Calculated properties

According to SG4, tetragonal RhCu₅ in P4/mmm has a volume of 11.8 Å³ per atom. According to HSE06, triclinic MnSnF₆ in P1̄ has a magnetic moment of 0.00 μB/atom. At the PBEsol level, monoclinic MgHgZn₂TeSe₃ in Cm (remark: doubtful) shows a static εr of 12.2. At the r²SCAN level, rhombohedral RbAgBr₂ in R3̄m (remark: without LO-TO splitting) shows a maximum zone-center phonon frequency (no LO-TO splitting) of 117 cm-1. At the LDA level, YSeF in P-6m2 shows a volume of 17.2 Å³ per atom. As measured, YSeF (Pnma) has a volume of 21.28 Å³/atom (diffraction). According to r²SCAN, trigonal AlB₃P₂As₂ in P3m1 (biaxially strained by +1% in the (0001) plane) has a min. optical phonon freq. at Γ (imag. as negative) of 76.02 cm-1. According to SevenNet-0 (machine-learned potential), monoclinic YSc₃Al₄Ge₄ in Cm has an E_form of -0.64 eV/atom. According to HSE06, GaBAs2 in P3m1 (-1.2% biaxial strain in the (0001) plane) has a calculated minimum direct band gap of 1.060 eV.